DFT (PBEsol) predicts that RbLaNb2O7 (Ima2) has an atomic volume of 15.0 Å³/atom.

DFT (r2SCAN) predicts that V2Cu3Ga8 (I-43d) has an atomic volume of 15.4 Å³/atom.

DFT (r2SCAN) gives Cu4Zr3Te8 (P3m1) an atomic volume of 27.0 Å³/atom.

DFT (r2SCAN) predicts that HfMo2B3 (Cmcm) has an atomic volume of 11.0 Å³/atom.

r2SCAN+D4 predicts that Li3YBi2Se2S4 (C2/m) has an atomic volume of 21.8 Å³/atom.

DFT (r2SCAN) gives RbK2Cu3P2 (R-3m) an atomic volume of 23.7 Å³/atom.

DFT (r2SCAN) predicts that BaY3Zn4Se2 (R-3m) has an atomic volume of 23.8 Å³/atom.

r2SCAN+rVV10 predicts that Au2HgAs2 (Cmcm) has an atomic volume of 24.1 Å³/atom.

DFT (PBE) predicts that KPd2Si2 (I4/mmm) has an atomic volume of 19.2 Å³/atom.

DFT (r2SCAN) predicts that YBe2 (Fd-3m) has an atomic volume of 15.2 Å³/atom.

DFT (r2SCAN) gives Ac2Zr3O9 (Pmma) an atomic volume of 15.1 Å³/atom.

r2SCAN+rVV10 gives uranic oxide (P-3m1) an atomic volume of 13.7 Å³/atom. Experimentally, UO3 (Pm-3m) has a volume of 17.82 Å³/atom (diffraction).